- YHF2 in P4/mmm, #123: DFT-PBE V/N 20 A^3/atom
- La2YLuO6 in Pm, #6: DFT-PBE V/N 15 A^3/atom
- CoPdNi in P3m1, #156: DFT-PBEsol V/N 12 A^3/atom
- Al2Ga2P3As in Pm, #6: DFT-PBEsol V/N 21 A^3/atom
- AlInN2 in Cm, -0.75% biaxial strain in the (001) plane: DFT-PBEsol V/N 13 A^3/atom
- KAg2AsO4 in I-42m, +1.5% uniaxial strain along [110]: SevenNet-0 (machine-learned potential) V/N 16 A^3/atom; vs lab value: unstrained KAg2AsO4 (I-42m): volume 15.42 Å³/atom (293 K, diffraction)
- WTiO4 in Cmmm, #65, [001] axis strained uniaxially by +0.75%: DFT (LDA) V/N 10 A^3/atom
- Ti4GaC2Bi in P-6m2, #187: RPBE V/N 15 A^3/atom
- RbScRu2O6 in I-42m, #121: DFT (r2SCAN) V/N 12 A^3/atom
- rock-salt vanadium(III) nitride in Fm-3m, #225: DFT (r2SCAN) V/N 9 A^3/atom; vs lab value: volume 8.77 Å³/atom (diffraction)
- Ba3ZrTi2O9 in Amm2, #38, biaxially strained by -1% in the (001) plane: DFT (r2SCAN) V/N 13 A^3/atom
- RuZrMo4N6 in P3m1: DFT-PBE V/N 10 A^3/atom
- silver gallium ditelluride (AgGaTe2) in Aem2, #39: PET-OMat-S (machine-learned potential) V/N 32 A^3/atom; vs lab value: AgGaTe2 (I-42d): volume 29.51 Å³/atom (diffraction)
- Hg3SSeTe in P3m1, #156: DFT-PBE V/N 32 A^3/atom
- Sr3HfSn2O9 in Cmmm, #65: DFT (r2SCAN) V/N 14 A^3/atom
- ordered W0.5Mo0.5 in Cmme, #67: EAM (force field) V/N 16 A^3/atom
- rutile-type silicon(IV) oxide: DFT-PBE V/N 8 A^3/atom; vs lab value: volume 7.79 Å³/atom (diffraction)
- Ba3Ti2SnO9 in Amm2, #38: DFT-PBE V/N 14 A^3/atom
- Ga3AlIn2N6 in P31m, #157, [1-100] axis strained uniaxially by +3%: DFT-PBEsol V/N 13 A^3/atom
- Eu3Au4Sn4 in I-43m, #217: PBE+U V/N 29 A^3/atom
- FeAu7 in I4/mmm, +2% uniaxial strain along [110]: PET-OMat-S (machine-learned potential) V/N 17 A^3/atom
- ferroelectric lithium metatantalate: DFT-PBEsol V/N 11 A^3/atom; vs lab value: volume 10.57 Å³/atom (293 K, diffraction)
- ordered Si0.5Ge0.5 in Pmm2, #25: DFT (LDA) V/N 21 A^3/atom
- AlBiFe2O6 in R3, #146: RPBE V/N 12 A^3/atom